Calculated properties

rhombohedral Zr2NaAsTe2 [R-3m, No. 166] by HSE06 hybrid DFT → calculated energy gap 0.0 eV
chalcopyrite CuInS2 [I-42d], -2% biaxial strain in the (100) plane by HSE06 hybrid DFT → mean atomic volume 21 Å3/atom [experiment: unstrained CuInS2 (I-42d): volume 21.04 Å³/atom (diffraction)]
orthorhombic LuSi (lutetium monosilicide) [Cmcm, No. 63], lattice fixed to that of HfSi by MS-B86bl (remark: doubtful) → Fermi-surface average of v_F 4.323 10⁵ m/s
α-VBiPbO5, uniaxially strained by -1.5% along [001], zero transverse strain by DFT-LDA → calculated energy gap 2.7 eV
hexagonal AuYP [P-6m2, No. 187] by HSE06 hybrid DFT → mean atomic volume 20 Å3/atom
orthorhombic Al2PSb [Pmc21, No. 26], external pressure of 4 GPa by r2SCAN meta-GGA → a 4.028 Å, b-axis length 6.994 Å, unit cell dimension c 6.646 Å, theoretical density 3.666 g/cm3, nearest-neighbor distance averaged over all atoms 2.412 Å, d_min(Al–first shell) 2.342 Å
Al2NP [P-4m2] by TASK → calculated energy gap 0.0 eV
tetragonal Ni2ZrSr [P4/mmm, No. 123] by r2SCAN meta-GGA → minimum optical phonon frequency ω_min at the Γ point (imaginary modes negative) 60.00 cm⁻¹
rhombohedral HgPbSe2 [R3m, No. 160] by DFT-LDA → mean atomic volume 30 Å3/atom
tetragonal CuNa2PS4 [I-42m, No. 121] by evGW0@r2SCAN → calculated smallest direct gap 2.970 eV
tetragonal Sn2CuPdHf [I-4m2, No. 119] by HSE12s+SOC → calculated energy gap 0.0 eV
tetragonal ZrMgBaSe4 [P4/nbm, No. 125] by DFT (PBEsol) → θ_D^el 173.5 K
tetragonal BaKSb [P4/nmm, No. 129] by AM05 → mean atomic volume 48 Å3/atom
rhombohedral Al4CdAs4S [R3m, No. 160] by DFT (PBEsol) → calculated smallest direct gap 1.451 eV
hexagonal CuRuNb [P63/mmc, No. 194] by r2SCAN meta-GGA → (ρλ)_c 11.46 10⁻¹⁶ Ω m²
orthorhombic B5N3Sb2 [Imm2, No. 44] by DFT (PBEsol) (remark: without LO-TO splitting) → highest-frequency Γ mode without LO–TO splitting 1119 cm⁻¹